First-principles data

- HfZr2NbO8 (space group P-4m2), -3% biaxial strain in the (110) plane, other dimensions held: GGA-PBEsol strain energy Es 32.89 meV/atom, average of the two in-plane principal stresses (tension taken as positive) -17.23 GPa
- RbBr₃ (space group No. 139): GGA-PBEsol ΔEf -0.8 eV per atom; vs observed: RbBr3 (Pnma): formation enthalpy -100 kcal/mol (298 K)
- SnSSe (space group No. 156), P3m1 order with 20% unlike pairs: PBE0 calculated band-gap energy 1.8 eV; vs observed: SnSSe (alloy, P-3m1): band gap 1.59 eV (nanostructure, diffuse reflectance)
- In₂ScAlN₄ (space group No. 156): PET-MAD-S 1.6 (machine-learned potential) (remark: without LO-TO splitting) highest phonon wavenumber at q = 0 (without LO–TO splitting) 765 cm^-1
- SnCdTiTe₄ (space group No. 160): rVV10 volumetric mass density 6.043 g/cm³, average distance from each atom to its closest neighbor 2.898 angstrom, lattice parameter a 4.195 angstrom, mean Cd-site bond distance (CN = 3) 2.815 angstrom
- MgZn2Se3 (space group P3m1): PBEsol+D3(BJ) electron effective mass 0.11 m_e
- HgSiO₃ (space group No. 12): PBE+D3(BJ) V/N 13 Å^3/atom
- anatase HfO₂: LDA (VWN) (remark: doubtful) hole conductivity effective mass (directional harmonic mean) 1.054 m_e
- Li₂AgHF₂ (space group No. 164), +1.5% biaxial strain in the (0001) plane: PET-MAD-S 1.6 (machine-learned potential) strain energy Es 1.685 meV/atom, average of the two in-plane principal stresses (tension taken as positive) 1.736 GPa
- EuPt₂B₂ (space group No. 15): PBE+U maximum local spin moment 6.680 μ_B
- IrPtSi₂ (space group No. 11), +1% biaxial strain in the (010) plane: PET-MAD-S 1.6 (machine-learned potential) strain energy Es 3.082 meV/atom, average of the two in-plane principal stresses (tension taken as positive) 3.350 GPa
- Ni₄MgPb (space group No. 187), at 10 GPa: DFT-LDA calculated band-gap energy 0.0 eV
- Ba₂FeTaO₆ (space group No. 123): vdW-DF-cx (remark: not the ground state; doubtful: it includes the strain energy of another functional's geometry) ΔEf -2.9 eV per atom
- wurtzite GaAs: r²SCAN electron effective mass 0.05 m_e; vs observed: GaAs (F-43m): electron mass 0.065 m_e (298 K)
- LiBiO3 (space group R3c), at 12 GPa: GGA-PBEsol volumetric mass density 8.347 g/cm³, average distance from each atom to its closest neighbor 1.945 angstrom, mean Bi-site bond distance (CN = 6) 2.093 angstrom
- TiW2N3 (space group I4/mmm): GGA-PBE N(E) within ~0.2 eV of EF 0.527 states/eV per atom
- SnHfS4 (space group P-3m1): DFT-LDA calculated minimum direct band gap 1.444 eV
- InGaPSb (space group No. 25), +2.4% biaxial strain in the (100) plane: GGA-PBE longest Sb–neighbour distance in the first coordination sphere 2.828 angstrom, ε⊥ (normal to the (100) plane) -1.349 %
- cubic LaAlO3 (space group Pm-3m): MACE-MPA-0 (machine-learned potential) incompressibility 200 GPa; vs observed: LaAlO3 (R-3c): bulk modulus 190 GPa
- ZrW₂ (space group No. 227): GGA-PBE V/N 19 Å^3/atom; vs observed: volume 18.51 Å³/atom (diffraction)
- RbC8 (space group P6/mmm), -3% biaxial strain in the (0001) plane: CHGNet 0.3.0 (machine-learned potential) V/N 14 Å^3/atom
- Ge₂Si₅C₅ (space group No. 8): GGA-PBE V/N 14 Å^3/atom
- Cu₂AgSn (space group No. 225): GGA-PBEsol V/N 15 Å^3/atom
- Mg2Cd4Se3Te3 (space group P3m1): PET-OMAD-S (machine-learned potential) V/N 31 Å^3/atom
- HfTiVN₃ (space group No. 107), -1.2% biaxial strain in the (001) plane: GGA-PBEsol lattice parameter a 2.995 angstrom, unit-cell parameter c 12.99 angstrom, volumetric mass density 9.097 g/cm³, average distance from each atom to its closest neighbor 2.052 angstrom, minimum distance from Ti to its nearest neighbors 1.996 angstrom, longest Ti–neighbour distance in the first coordination sphere 2.313 angstrom
- InGaAsSb (space group No. 160): GGA-PBEsol (remark: without LO-TO splitting) highest phonon wavenumber at q = 0 (without LO–TO splitting) 240 cm^-1
- Hf₂GaAl (space group No. 65), +2% biaxial strain in the (010) plane: GGA-PBE V/N 19 Å^3/atom
- MgSe (space group No. 186), on the lattice of MgS: PBE0@PBE calculated band-gap energy 4.9 eV; vs observed: unstrained MgSe (zinc blende, F-43m): band gap 4.05 eV (300 K)
- WMo₃Se₄Te₄ (space group No. 44), +2.25% biaxial strain in the (010) plane: GGA-PBE hole conductivity effective mass (directional harmonic mean) 1.043 m_e
- RuCo7 (space group P4/mmm): DFT-LDA N(E) within ~0.2 eV of EF 1.526 states/eV per atom, spin polarization near the Fermi level -21.36 %, maximum local spin moment 1.564 μ_B
- Bi₂Te₂Se, 2D form, +1.6% biaxial strain in its plane: DFT-LDA ionisation energy 5.7 eV
- MnFe₂CoNi₈ (space group No. 12), -1% uniaxial strain along [100]: SevenNet-0 (machine-learned potential) V/N 11 Å^3/atom